{"formula": "MgCdTe2", "sg": "I-42d", "xc": "HSE06", "calculated Eg^dir [eV]": 2.393}
{"formula": "HfSnSi2O8", "sg": "I-4m2", "case": "-3.6% biaxial strain in the (001) plane", "xc": "PBE", "calculated Eg^dir [eV]": 3.064}
{"formula": "Ag5CuSn2", "sg": "Pm", "case": "under +3.38% shear between [001] and [010]", "xc": "r2SCAN", "average DOS within approximately ±0.2 eV of the Fermi level [states/eV per atom]": 0.247}
{"formula": "In2SeS", "sg": "Pnma", "xc": "rev-vdW-DF2", "mean atomic volume [Å3/atom]": 28.5}
{"formula": "HfSeTe", "case": "two-dimensional structure, ε_biax = +0.75% in plane", "xc": "MACE-MPA-0 (machine-learned potential)", "strain energy per atom [meV per atom]": 0.949, "mean normal membrane stress (tension positive) [N/m]": 0.453}
{"formula": "Ir2CoAl3", "sg": "C2/m", "xc": "PBE", "remark": "doubtful: it includes the strain energy of another functional's geometry", "formation enthalpy [eV/atom]": -0.85}
{"formula": "GeSi2N4", "sg": "P21/m", "case": "under +1.5% shear between [010] and [100]", "xc": "GFN1-xTB (tight binding)", "directional harmonic mean hole mass ⟨1/mh*⟩⁻¹ [m_0]": 2.092, "strain energy per atom [meV per atom]": 0.486, "shearing stress (τ) [GPa]": 0.877}
{"formula": "molybdic anhydride", "case": "two-dimensional structure, ε_biax = +3% in plane", "xc": "LDA", "E_vac − E_CBM [eV]": 6.90}
{"formula": "CdSiN2", "sg": "R3m", "case": "keeping the HgSiN2 lattice", "xc": "r2SCAN", "calculated Eg [eV]": 0.00}
{"formula": "Hg3Zn5S8", "sg": "P3m1", "case": "+2% biaxial strain in the (0001) plane", "xc": "PBE", "strain energy per atom [meV per atom]": 5.446, "avg. in-plane stress (+ = tension) [GPa]": 2.033}
{"formula": "CdHg3Se4", "sg": "P-43m", "xc": "Stillinger-Weber (force field)", "remark": "without LO-TO splitting", "top zone-centre optical mode [cm⁻¹]": 233}
{"formula": "GaAl3N4", "sg": "P-43m", "case": "ε_biax = -3% in the (001) plane, all other strains zero", "xc": "GW (G₀W₀@PBE)", "calculated Eg [eV]": 4.75, "measured": "Al0.75Ga0.25N (alloy, wurtzite, P63mc): band gap 5.25 eV (film, 300 K, deep-UV photoluminescence)"}
{"formula": "InGaSeTe", "sg": "P-6m2", "xc": "PBE+D3(BJ)", "mean atomic volume [Å3/atom]": 29.4}
{"formula": "NiFe", "sg": "C2/m", "xc": "WC", "magnetic moment [μB/atom]": 1.62, "measured": "NiFe (alloy, Fm-3m): saturation moment per atom 1.64 μB (magnetic induction)"}
{"formula": "VPd5Br2", "case": "sheet", "xc": "PBEsol", "workfunction [eV]": 4.80}
{"formula": "Li2MgIn", "sg": "Fm-3m", "xc": "PBEsol", "average DOS within approximately ±0.2 eV of the Fermi level [states/eV per atom]": 0.303, "average Fermi velocity [10⁵ m/s]": 10.09}
{"formula": "defect chalcopyrite zinc selenogallate", "case": "(001) biaxial strain, ε = +2%", "xc": "HSE06@PBE", "calculated Eg [eV]": 2.38, "measured": "unstrained ZnGa2Se4 (defect chalcopyrite, I-4): band gap 2.2 eV (298 K, approximate)"}
{"formula": "Pt2Si3", "sg": "P63/mmc", "case": "(0001) biaxial strain, ε = +2.4%", "xc": "PBE", "(0001) out-of-plane strain [%]": -1.245}
{"formula": "HfTi2N3", "sg": "P-3m1", "xc": "PET-MAD-S 1.6 (machine-learned potential)", "formation enthalpy [eV/atom]": -1.96}
{"formula": "Ta3NbO10", "sg": "Pm", "xc": "PBE", "remark": "doubtful: it includes the strain energy of another functional's geometry", "formation enthalpy [eV/atom]": -2.79}
{"formula": "W3MoS4Se4", "sg": "P3m1", "xc": "PBE+D3(BJ)", "calculated Eg^dir [eV]": 1.197}
{"formula": "WMoSe4", "sg": "Pmmn", "case": "-4.5% uniaxial strain along [001]", "xc": "GFN1-xTB (tight binding)", "calculated Eg^dir [eV]": 1.251, "measured": "unstrained WMoSe4 (alloy, P63/mmc): smallest direct gap 1.56 eV (optical absorption at room temperature)"}
{"formula": "aluminum(III) oxide", "sg": "R3m", "case": "-2.4% uniaxial deformation along [0001]", "xc": "rigid-ion Morse (force field)", "strain energy per atom [meV per atom]": 5.127, "axial stress under uniaxial loading (tensile positive) [GPa]": -7.831}
{"formula": "Al", "sg": "Fm-3m", "xc": "PET-MAD-S 1.6 (machine-learned potential)", "Hill shear modulus [GPa]": 31.25, "VRH Young's modulus [GPa]": 83.36, "C11 [GPa]": 115.2, "C12 [GPa]": 67.52, "C44 [GPa]": 37.45, "Poisson's ratio (Hill)": 0.334, "measured": "shear modulus 26.1 GPa (293 K), Young's modulus 70 GPa (bulk), C11 106.8 GPa (single crystal, 300 K), C12 62 GPa (fcc), C44 28.34 GPa (single crystal, 300 K), Poisson's ratio 0.33 (cast)"}
{"formula": "ZrHfO4", "sg": "P-4m2", "case": "at 3 GPa", "xc": "r2SCAN", "remark": "doubtful", "directional harmonic mean hole mass ⟨1/mh*⟩⁻¹ [m_0]": 1.652}
{"formula": "Sb2SeTe2", "sg": "R3m", "xc": "r2SCAN0", "calculated Eg [eV]": 0.82, "measured": "Sb2SeTe2 (R-3m): band gap 0.34 eV (296 K, optical transmission)"}
{"formula": "HfO2", "sg": "P42/nmc", "xc": "PBEsol", "C11 [GPa]": 387.8, "C12 [GPa]": 239.6, "C13 [GPa]": 73.14, "C33 [GPa]": 321.8, "C44 [GPa]": 24.24}
{"formula": "Sr2ZrTiO6", "sg": "P4/mmm", "xc": "PBEsol", "volumetric mass density [g/cm³]": 5.255, "average nearest-neighbor distance ⟨dNN⟩ [Å]": 2.142, "lattice parameter a [Å]": 5.664, "lattice parameter c [Å]": 4.041, "⟨dNN⟩ (Sr site, 12-fold coordination) [Å]": 2.841}
{"formula": "Mg2GeSiN4", "sg": "I-4", "case": "at 2.5 GPa", "xc": "PBEsol", "lowest optical-branch frequency at the BZ center (negative for an imaginary mode) [cm⁻¹]": 267.9, "mean electronic dielectric constant ε∞": 4.734, "long-wavelength index of refraction (isotropic average)": 2.176, "optical anisotropy Δn (ne − no)": 0.085}
{"formula": "Ge3SiO8", "sg": "P2", "case": "(001) biaxial strain, ε = -1%", "xc": "rigid-ion Morse (force field)", "strain energy per atom [meV per atom]": 2.132, "avg. in-plane stress (+ = tension) [GPa]": -3.866}
{"formula": "Ba2MnSnO6", "sg": "P-3m1", "case": "+0.5% uniaxial deformation along [0001]", "xc": "PBE", "average transverse strain [%]": -0.049}
{"formula": "Ba2ZrHfO6", "sg": "P4/mmm", "xc": "LAK", "remark": "doubtful: it includes the strain energy of another functional's geometry", "formation enthalpy [eV/atom]": -3.66}